r2SCAN+U run on Ni8MnO9 (P-31m) finished: maximum atomic magnetic moment μ_max = 4.18 μB, saturation magnetization = 0.00 T, magnetic energy difference ΔE = E_other − EFM (lowest-energy other order) = -101 meV per magnetic atom
r2SCAN run on Ba3TiO5(112) slab (I4/mcm) finished: E_surf = 0.75 J m⁻²
r2SCAN run on RhAuGe2 (P-3m1) finished: D_calc = 10.61 g/cm³, formation energy with respect to competing phases = 106 meV per atom, E_coh = 4.33 eV atom⁻¹, Fermi-level density of states = 0.44 per eV per atom
HSE06 run on Li5AlF8 (P4332) finished: calculated smallest direct gap = 10.23 eV
r2SCAN run on Hf2Ti10Mo4N15 (I4/mmm) finished: volume = 10.1 Å³ per atom
r2SCAN+rVV10, against HSE06's band edges run on chalcopyrite-type CuPN2, Li on the Cu site finished: position of the defect's donor level below E_CBM = 3.18 eV, trap depth of the deepest defect level, relative to the nearest band edge = 0.09 eV
r2SCAN run on Co4Ge(0001) slab (R-3m) finished: E_surf = 1.86 J m⁻²
HSE06 run on alpha-GaO(OH) (Pnma) finished: calculated smallest direct gap = 5.56 eV, calculated electronic band gap Eg with SOC included = 5.56 eV [experimental value: GaO(OH) (Pnma): band gap = 5.27 eV (film); GaO(OH) (α, Pnma): optical gap = 5.27 eV (direct allowed transition, sol-gel dip-coated film on quartz, UV-VIS absorption)]
rev-vdW-DF2 run on Cs3Li2GeAsP2 (Cmcm) finished: net magnetic moment μ = 0.00 μB/atom
r2SCAN run on Ca5Al6V4O24 (I4122), (001) surface (remark: may be polar) finished: E_surf = 1.27 J m⁻²
r2SCAN run on BeGaAlGeN4 (I-4) finished: ε_elec from r2SCAN = 4.86
r2SCAN run on CdBe4Te5 (Pmn21) finished: G = 33 GPa, elastic modulus = 82 GPa
r2SCAN+rVV10 run on Ba2SrAgAsTe2 (P63/mmc) finished: volume = 34.2 Å³ per atom
r2SCAN+rVV10 run on Cu2Ga2Te3S (C2) finished: D_calc = 5.76 g/cm³, formation energy with respect to competing phases = 29 meV per atom, E_coh = 3.50 eV atom⁻¹
r2SCAN run on CaLa4ThO8(NO3)2 (P-1) finished: D_calc = 5.11 g/cm³, E_coh = 6.00 eV atom⁻¹
r2SCAN+rVV10 run on Cs2LaNdSe4 (P2/m), (001) surface finished: E_surf = 0.49 J m⁻²
r2SCAN+rVV10 run on BeSb2(111) slab (C2/c) (remark: may be polar) finished: E_surf = 0.76 J m⁻²
PBEsol run on eta-MgZn2 (P63/mmc) finished: net magnetic moment μ = 0.00 μB/atom
HSE06+D3 run on AuBr (P3221) finished: calculated energy band gap = 3.29 eV
r2SCAN run on W2Ni15GaSb2 (R-3m) finished: net magnetic moment μ = 0.00 μB/atom
HSE06 run on KBa7Bi2SbTe3 (P1) finished: calculated energy band gap = 1.72 eV
r2SCAN+rVV10 run on NaLi2Ba3Lu2YO9 (C2221) finished: volume = 14.4 Å³ per atom
r2SCAN0 run on ScZrNbSi3O12 (I41md) finished: net magnetic moment μ = 0.00 μB/atom
r2SCAN run on Ge3N4 (P63/m) finished: volume = 12.8 Å³ per atom
the study of doping limits (r2SCAN+rVV10, against HSE06's band edges) run on RuOs2Te6 (Pbca) finished: p-type pinning energy relative to the VBM = -0.07 eV, n-type doping limit below the CBM = -1.22 eV
r2SCAN+rVV10 run on GdIn15Ge8Te48 (P1) finished: D_calc = 6.14 g/cm³, formation energy with respect to competing phases = 73 meV per atom, E_coh = 2.97 eV atom⁻¹
r2SCAN+rVV10 run on KSr2Ni5Ge5 (Amm2) finished: volume = 19.0 Å³ per atom
HSE06 run on Li3Cu3Zn2Al6SeS13 (P2) finished: calculated smallest direct gap = 3.08 eV, calculated electronic band gap Eg with SOC included = 3.07 eV, D_calc = 3.05 g/cm³, formation energy with respect to competing phases = 42 meV per atom
r2SCAN+U run on CuBe2AlO4 (P-3m1) finished: heat of formation = -2.71 eV atom⁻¹
HSE06+D3 run on tellurobismuthite (Bi2Te3) finished: HSE06 bulk modulus = 42 GPa, shear modulus (HSE06) = 26 GPa, Young's modulus E from the HSE06 hybrid functional = 65 GPa [experimental value: bulk modulus = 37.4 GPa (at room temperature), shear modulus = 18 GPa (polycrystal, 300 K, resonant ultrasound), Young's modulus = 32.4 GPa (single crystal, bulk, nanoindentation)]
r2SCAN+rVV10 run on Ti6PdZn (F4132) finished: bulk modulus K = 128 GPa
r2SCAN run on Ni43Au14Al2 (P-3) (remark: the magnetic order is undecided) finished: net magnetic moment μ = 0.49 μB/atom